Simulation summary

Calculations on Ga-II [I-43d, No. 220] with r2SCAN meta-GGA yield a density of electronic states g(E) within roughly 0.2 eV on either side of the Fermi level of 0.371 states/eV per atom. Calculations on B2 MnPd [Pm-3m, No. 221] with BLYP (remark: not the ground state; doubtful) yield a Fermi velocity averaged over the Fermi surface of 5.018 10⁵ m/s. With PET-OMat-S (machine-learned potential), we obtain for YCo6Ge6 [P6/mmm] a lowest optical phonon frequency at Γ (imaginary shown as negative) of -82.69 1/cm. Calculations on a freestanding sheet of GeSSe (-1.2% in-plane uniaxial strain perpendicular to the shortest lattice vector) with HSE06 hybrid DFT yield a computed lowest direct bandgap of 1.367 eV. With r²SCAN+D4, we obtain for rhombohedral NaCu3O2 [R-3m, No. 166] (remark: doubtful: it includes the strain energy of another functional's geometry) a formation energy of -0.74 eV atom⁻¹. Calculations on LaAlO3 [P3m1] with DFT-LDA yield a conduction-band effective mass of 0.39 m0. With vdW-DF-cx, we obtain for trigonal Bi2Te [P-3m1, No. 164] an average volume per atom of 34.4 Å³ per atom. With DFT (PBE), we obtain for monoclinic IrPtNi2Si4 [Pm, No. 6] ((100) biaxial strain, ε = +2.4%) a density of electronic states g(E) within roughly 0.2 eV on either side of the Fermi level of 0.337 states/eV per atom. With optB88-vdW, we obtain for rhombohedral MnFe2PdNi12 [R-3m, No. 166] a net spin moment of 0.98 μB/atom. With PET-OMat-S (machine-learned potential), we obtain for rhombohedral In2CN [R-3m, No. 166] (at the lattice parameters of Sc2CN) a bulk modulus B0 of 221 GPa. With SCAN, we obtain for GeSc2Se2Te2 [I-4m2] a conduction-band effective mass of 0.38 m0. With DFT (PBEsol), we obtain for In3Al3P4As2 [Cm] (+1.6% biaxial strain in the (010) plane) a longest P–neighbour distance in the first coordination sphere of 2.600 Å and an out-of-plane strain ε⊥ for the (010) orientation of -1.080 %. Calculations on rhombohedral Al4C3 [R-3m, No. 166] ((0001) biaxial strain, ε = -1.5%) with DFT-LDA yield a hole conductivity effective mass (directional harmonic mean) of 0.826 m0, a strain energy per atom of 7.365 meV/atom and a mean in-plane normal stress in the tension-positive convention of -7.329 GPa. With GLLB-SC, we obtain for InAl3P2As2 [Pmm2] (+1.6% uniaxial strain along [100]) a conduction-band effective mass of 0.31 m0. With optB88-vdW, we obtain for hcp Li [P6_3/mmc, No. 194] ((11-20) biaxial strain, ε = +3.6%) an average volume per atom of 21.1 Å³ per atom. Measurements on unstrained Li (P63/mmc) find a volume of 21.34 Å³/atom (78 K, diffraction). Calculations on gamma-GaSe [R3m, No. 160] ((0001) biaxial strain, ε = +2.4%) with rev-vdW-DF2 (remark: doubtful: the gap is so narrow that the bands may be crossed or inverted) yield a computed lowest direct bandgap of 0.126 eV. Experiment gives unstrained GaSe (R3m) a band gap of 2.1 eV (Photoluminescence).